| crystal | symmetry | case | theory | remark | result | experiment |
|---|---|---|---|---|---|---|
| LaZn4 (110) surface | No. 63 | 15.9 Å film | SevenNet-l3i5 (machine-learned potential) | doubtful | surface energy 0.67 J/m2 | - |
| HfZr2NbN4 | I-4m2 | - | DFT (PBEsol) | - | density of states within about 0.4 eV of the Fermi level 0.384 states/eV per atom | - |
| VPd6Cu5 (010) surface | No. 65 | 11.7 Å film | DFT (PBEsol) | - | density of states within about 0.2 eV of the Fermi level 0.568 states/eV per atom | - |
| SiGe | No. 38 | under +1.5% of biaxial strain in the (10-10) plane | MN12-SX | - | theoretical widest gap near the Fermi level 0.611 eV; theoretical gap between filled and empty levels 0.611 eV | Si0.5Ge0.5 (alloy, amorphous): optical gap = 1.45 eV (film, hydrogenated a-Si,Ge:H, about 50 at.% Ge, glow discharge, Tauc plot) |
| Rb2TeBr6 | No. 87 | Br-site I (1-fold site), 1 in 24 | HSE06 hybrid DFT | - | theoretical widest gap near the Fermi level 2.598 eV; theoretical gap between filled and empty levels 2.598 eV | undoped Rb2TeBr6 (Fm-3m): optical gap = 2.07 eV (powder, UV-visible absorption edge) |
| CaLaCuSe2Te | Cmcm | As substituting for Te, 1 in 6 | HSE06 hybrid DFT | - | theoretical gap between filled and empty levels 0.000 eV | - |
| LuBiO3 (11-20) surface | No. 161 | 5.9 Å film | DFT (PBEsol) | - | ionization energy 5.26 eV | - |
| Au3In2Sb | Cmcm | (010) surface, 11.1 Å film | HSEsol | - | theoretical band gap 0.00 eV | - |
| LiOsCl6 | C2/m | neutral Cl-on-Li antisite, 32-atom cell | r2SCAN meta-GGA | - | net spin moment of the cell 0.000 μB; largest spin moment on one atom 1.710 μB | - |
| Ga6AlP2As5 | No. 8 | Ga-site Ge (site 6 of 6), 1 in 12 | r2SCAN meta-GGA | - | lattice constant a 17.31 Å; lattice constant b 3.991 Å; lattice constant c 9.731 Å; mean distance from the doped site to its 4 nearest neighbours 2.496 Å; change in volume per atom 1.151 % | - |
| FeCo5Zn2 (100) surface | No. 139 | 7.9 Å film | DFT (PBEsol) | - | net magnetic moment 1.24 μB/atom | - |
| NiAl5 | P4/mmm | - | EAM (force field) | - | bulk modulus 97 GPa | - |
| TlAsS2 | No. 2 | - | r2SCAN+rVV10 | - | mean electron effective mass 0.33 m_e | - |
| BaSrPtSi | - | (11-20) slab, about 11 Å thick (on the ordered crystal's own axes), with K for the outermost Ba | r2SCAN meta-GGA | - | work function 2.54 eV | - |
| Ta5W2 | No. 166 | neutral W antisite on the Ta site (next to 7 Ta and 1 W), 28-atom cell | r2SCAN+SOC | - | density of states within about 0.4 eV of the Fermi level 0.879 states/eV per atom | - |
| AlCl3 | No. 148 | two-dimensional (2D) nanosheet, 4 layers | PET-OMAD-S+D3(BJ) (machine-learned potential) | - | cleavage energy 0.26 J/m2 | - |